Simulation summary

At the DFT-PBE level, tetragonal ordered CsGe0.5Sn0.5Cl3 (space group #123) shows a cell volume per atom of 34 Å^3/atom.
At the PBE+U level, a freestanding sheet of zirconium molybdenum oxide (ZrMo2O8) (uniaxial strain of +1.6% in the sheet plane, transverse to the shortest primitive vector) shows a computed min. direct gap of 3.523 eV.
According to PBE+D3, beta-In2Se3 (space group #166) (remark: without LO-TO splitting) has a highest phonon wavenumber at q = 0 (without LO–TO splitting) of 197 cm^-1. Experiment gives In2Se3 (3-layer polytype, R3m) a highest zone-centre phonon of 250 cm⁻¹ (295 K, micro-Raman).
At the DFT-r2SCAN level, orthorhombic Ru3Pd2Ge2Si3 (space group #65) shows a computed VBM–CBM gap of 0.0 eV.
At the DFT-PBEsol level, trigonal ordered AlP0.5As0.5 (space group #156) shows a bulk elastic modulus of 79 GPa.
At the DFT-PBE level, monoclinic Sn3Se2O4 (space group #5) shows a cell volume per atom of 26 Å^3/atom.
At the DFT-PBEsol level, a freestanding sheet of tungsten molybdenum selenide (W2MoSe6) shows an average distance from each atom to its closest neighbor of 2.519 angstrom, a height difference Δz between the highest and lowest atoms of 3.347 angstrom, a unit-cell parameter a of 3.268 angstrom, a lattice constant b of 16.98 angstrom and a mean bond length between the Se site and its 3 nearest neighbours of 2.520 angstrom.
At the PBE0@PBE level, rhombohedral indium gallium oxide (InGaO3) (space group #148) shows a computed min. direct gap of 3.873 eV. Measurements on InGaO3 (β-Ga2O3 type, C2/m) find a band gap of 3.3 eV (approximate).
According to PET-OMat-S (machine-learned potential), tetragonal rubidium zinc arsenide (RbZn4As3) (space group #123) ((001) biaxial strain, ε = +0.75%) has a cell volume per atom of 24 Å^3/atom. In the lab, unstrained RbZn4As3 (P4/mmm) shows a volume of 22.52 Å³/atom (200 K, diffraction).
According to DFT-PBE, orthorhombic barium hafnium tin oxide (Ba3HfSn2O9) (space group #65) (remark: doubtful) has a hole conductivity effective mass (directional harmonic mean) of 1.096 m_e.
At the r2SCAN+rVV10 level, trigonal SnMoSTe3 (space group #156) shows a DOS within ~0.2 eV of EF of 0.374 states/eV per atom.
At the DFT-PBEsol level, TaSi5Ge6 (space group P-4m2) (at 4 GPa) shows a unit-cell parameter a of 3.842 angstrom, a lattice parameter c of 16.95 angstrom, a ρ_calc of 5.025 g cm⁻³, an average distance from each atom to its closest neighbor of 2.373 angstrom, a minimum distance from Ge to its nearest neighbors of 2.358 angstrom and a distance from Ge to its farthest first-shell neighbor of 2.509 angstrom.
At the DFT-PBEsol level, monoclinic scandium indium aluminum nitride (Sc3InAl2N6) (space group #8) ((001) biaxial strain, ε = +0.75%) (remark: doubtful) shows a hole conductivity effective mass (directional harmonic mean) of 0.618 m_e.
According to DFT-PBEsol, monoclinic Si4CSn3 (space group #6) (under 2 GPa) (remark: doubtful: the k-mesh, or the interpolation on it, may be too coarse) has a DOS within ~0.2 eV of EF of 0.196 states/eV per atom.
According to DFT-PBEsol, monoclinic CoPt3Ni2 intermetallic (space group #12) has a unit-cell parameter a of 8.551 angstrom, a lattice constant b of 2.674 angstrom, a lattice parameter c of 7.478 angstrom, a ρ_calc of 16.18 g cm⁻³, an average distance from each atom to its closest neighbor of 2.598 angstrom and a conventional unit cell angle β of 113.9 deg.
At the DFT-PBEsol level, trigonal In2AlNAs2 (space group #156) shows a ρ_calc of 5.316 g cm⁻³, an average distance from each atom to its closest neighbor of 2.322 angstrom, a unit-cell parameter a of 3.929 angstrom, a lattice parameter c of 9.825 angstrom and a mean bond length between the N site and its 4 nearest neighbours of 2.289 angstrom.